| crystal | space group | case | method | remark | result | observed |
|---|---|---|---|---|---|---|
| β-oxygen (O) | - | - | r2SCAN+rVV10 | doubtful | electron band mass 2.73 m_e | - |
| Sr3Mg2Li2As4 | P-3m1 | - | BEEF-vdW | - | electron band mass 0.40 m_e | - |
| MoCo4Al5 | P4/mmm | - | PET-OMat-S (machine-learned potential) | - | lowest Γ-point phonon frequency excluding acoustic modes (imaginary reported as negative) 95.27 1/cm | - |
| SnBi2PbO6 | R3 | - | GW (G0W0 from r2SCAN) | - | calculated bandgap energy 3.0 eV | - |
| Co3SiTe4 | I-42m | - | PET-OMat-S (machine-learned potential) | - | second-order elastic constant C44 22.17 GPa; ν_H 0.188; longitudinal wave velocity of the polycrystalline aggregate 2.768 km/s; isotropic aggregate V_S 1.716 km/s; Debye temperature Θ_D from the average sound velocity 192.4 K | - |
| RbAuF6 | R-3 | +1% equibiaxial strain in (0001), other strain components zero | vdW-DF-C09 | - | calculated direct gap E_g,dir 1.935 eV | - |
| rhombohedral Bi | R-3m | +1.5% shear strain between [1-100] and [11-20] | DFT-r2SCAN | - | strain energy per atom 0.470 meV atom⁻¹; stress in shear 0.299 GPa | - |
| C12H8AgN5O3 | C2 | - | HSE06+D3(BJ) | doubtful | hole effective mass (harmonic mean over directions) 4.148 m_e | - |
| Ag2ZnSnS4 | Ama2 | - | PBEsol+D3 | - | calculated bandgap energy 0.2 eV | - |
| Al2Ga2SnO8 | C2/m | - | DFT-PBEsol | doubtful | hole effective mass (harmonic mean over directions) 3.253 m_e | - |
| PdGeF6 | R-3m | - | DFT-PBEsol | without LO-TO splitting | highest optical phonon frequency at Γ 586 1/cm | - |
| AlBPSb | Pm | -3% equibiaxial strain in (001), other strain components zero | DFT-PBEsol | - | 589 nm reflectivity 36.78 %; real part of the complex refractive index at 589 nm 3.922; k at 589 nm 0.767; real part of the complex refractive index at 193 nm 1.308; k at 193 nm 2.820 | - |
| Sc2Rh4CdAl | P4/mmm | - | MACE-MPA-0 (machine-learned potential) | without LO-TO splitting | highest optical phonon frequency at Γ 292 1/cm | - |
| ordered BCl0.5Br2.5 | Pm | - | HSE06+BSE | - | binding energy of the lowest Q = 0 exciton 2.904 eV; optical gap (lowest bright exciton) 3.650 eV | - |
| MgHg3Se2Te2 | Cmm2 | - | GW (G0W0 from HSE06) | - | calculated direct gap E_g,dir 0.755 eV | - |
| C30H18 | P21/c | at 4 GPa | rVV10 | - | cell volume per atom 8 Å³ per atom | C30H18 (P21/c) at ambient pressure: volume = 9.30 Å³/atom (100 K, diffraction) |
| Zn2Pd3Pt3 | Pmmm | - | SevenNet-0 (machine-learned potential) | - | bulk modulus B_0 176 GPa | - |
| Ru2PtNiAl4 | P4mm | - | DFT-PBEsol | - | second-order elastic constant C33 349.2 GPa; second-order elastic constant C44 106.2 GPa; ν_H 0.290; longitudinal wave velocity of the polycrystalline aggregate 6.092 km/s; isotropic aggregate V_S 3.311 km/s; Debye temperature Θ_D from the average sound velocity 466.6 K | - |
| CF3I | Cmce | - | rVV10 | doubtful: this method may have relaxed the cell to another structure than the given one | electron band mass 5.25 m_e | - |
| zinc-blende SiGe | F-43m | - | DFT-r2SCAN | - | hole effective mass (harmonic mean over directions) 0.157 m_e | - |
| Ir2CoNiAl4 | P4mm | - | DFT-PBEsol | - | bulk modulus B_0 212 GPa | - |
| Pb3Cu2Zn2P4 | P-3m1 | - | PET-OMat-S (machine-learned potential) | - | bulk modulus B_0 66 GPa | - |
| Ti2Fe3Al | P4/mmm | uniaxial [001] strain of +1% | rMS-RPBEl | - | cell volume per atom 13 Å³ per atom | - |
| CsHSb2MoO9 | P21/c | - | DFT-PBEsol | - | Voigt–Reuss–Hill shear modulus 16.12 GPa; Young's modulus (Voigt–Reuss–Hill average) 41.51 GPa; ν_H 0.288; longitudinal wave velocity of the polycrystalline aggregate 3.461 km/s; isotropic aggregate V_S 1.889 km/s | - |